First-principles data

rutile manganese difluoride by PBE+U -> calculated E_g (direct) 3.66 eV [observed: band gap = 9.0 eV (rutile)]
tungsten oxide tetrafluoride (WOF4) (P-1) by B3LYP (remark: it relaxed far from the starting structure) -> calculated E_g (direct) 6.77 eV
2-MnP4 (P-1) by r²SCAN -> calculated E_g (direct) 0.71 eV [observed: MnP4 (monoclinic 8-layer (8L), C2/c): band gap = 0.28 eV (single crystal, thermal gap, twice the resistivity activation energy, resistivity vs temperature)]
CsCu2I3 (Cmcm) by BLYP (remark: it relaxed far from the starting structure) -> calculated E_g (direct) 1.91 eV
barium copper sulfide fluoride (BaCuSF) (P4/nmm), at the r2SCAN geometry by an optimally tuned hybrid with spin-orbit coupling -> calculated E_g (direct) 3.24 eV [observed: band gap = 3.2 eV (P4/nmm, 298 K, bulk, undoped)]
Nb2CuTl3Se12 (P2_1/c) by MS2 -> calculated E_g (direct) 1.23 eV
zircon-type ZrSiO4 by r²SCANh -> calculated E_g (direct) 6.47 eV
rock-salt silver(I) chloride, at the r2SCAN geometry by B3LYP -> calculated E_g (direct) 4.82 eV [observed: smallest direct gap = 5.15 eV (single crystal, direct transition at zone centre)]
delafossite CuLaO2 by PBE0 -> calculated E_g (direct) 4.69 eV
CdP4 (P21/c) by HSE06+D3 -> calculated E_g (direct) 1.00 eV [observed: band gap = 0.91 eV]
Ag2KPS4 (I-42m) by PBE0 -> calculated E_g (direct) 3.76 eV
P-phase sodium niobium oxide (Pbcm) by LDA -> calculated E_g (direct) 2.41 eV [observed: smallest direct gap = 4.45 eV (295 K, spectroscopic ellipsometry)]
rubidium iron molybdate (RbFeMo2O8) (P-3m1) by GGA-PBE -> calculated E_g (direct) 1.21 eV
Cs2CdGe3Se8 (P212121), on the r2SCAN+rVV10 structure by B3LYP (remark: it relaxed far from the starting structure) -> calculated E_g (direct) 2.73 eV [observed: band gap = 2.49 eV (orthorhombic)]
wulfenite (lead(II) molybdate) (I4_1/a), at the r2SCAN geometry by HISS -> calculated E_g (direct) 4.35 eV
β-silver(I) iodide (P6_3mc), r2SCAN+rVV10 optimized structure by r²SCAN0 -> calculated E_g (direct) 3.48 eV [observed: band gap = 2.8 eV]
WNa3O4Cl (P4/nmm) by vdW-DF2 -> calculated E_g (direct) 4.40 eV
1T-zirconium(IV) selenide (P-3m1), r2SCAN+rVV10 optimized structure by G0W0@r²SCAN, plus r²SCAN's shift by spin-orbit coupling -> calculated E_g (direct) 1.88 eV [observed: smallest direct gap = 1.61 eV]
SrIn2O4 (Pnma) by vdW-DF2 -> calculated E_g (direct) 1.57 eV [observed: band gap = 3.6 eV (tunnel structure)]
orthorhombic GeS (Pnma), on the r2SCAN+rVV10 structure by G0W0@r²SCAN -> calculated E_g (direct) 1.86 eV [observed: smallest direct gap = 1.59 eV (single crystal, 295 K, photoreflectance)]
Sr4V2O4(Se2O5)(SeO3)4 (Fdd2), on the r2SCAN structure by HISS -> calculated E_g (direct) 4.76 eV [observed: band gap = 2.66 eV (powder, UV-vis diffuse reflectance)]
PrLuSe3 (Cmcm), on the r2SCAN+rVV10 structure by HSE06 (remark: 4f levels left out) -> calculated E_g (direct) 1.57 eV
SnNb2O6 (C2/c) by B3LYP -> calculated E_g (direct) 3.39 eV
KSb (P2_1/c) by vdW-DF-cx -> calculated E_g (direct) 0.75 eV [observed: band gap = 0.9 eV]
Y3Sc2Al3O12 garnet, at the r2SCAN geometry by HISS -> calculated E_g (direct) 7.03 eV [observed: band gap = 6.0 eV (garnet, 298 K)]
wolframite-type magnesium tungsten oxide (P2/c) by HSE06, corrected for spin-orbit coupling -> calculated E_g (direct) 5.03 eV [observed: band gap = 4.06 eV (wolframite, monoclinic)]
Cs2HgSn3S8 (P212121) by MS2 -> calculated E_g (direct) 2.14 eV [observed: band gap = 2.72 eV (orthorhombic)]
caesium antimony iodide (Cs3Sb2I9) (P-3m1), r2SCAN+rVV10 optimized structure by an optimally tuned hybrid with spin-orbit coupling -> calculated E_g (direct) 2.28 eV
LaCuOS (P4/nmm) by HSEsol -> calculated E_g (direct) 2.84 eV [observed: band gap = 3.1 eV (ZrCuSiAs type)]
B3 magnesium sulphide by SCAN -> calculated E_g (direct) 4.17 eV
PdSe (P42/mbc) by r²SCANh -> calculated E_g (direct) 0.96 eV
K3CdB5O10 (P21/c), on the r2SCAN structure by HISS -> calculated E_g (direct) 6.65 eV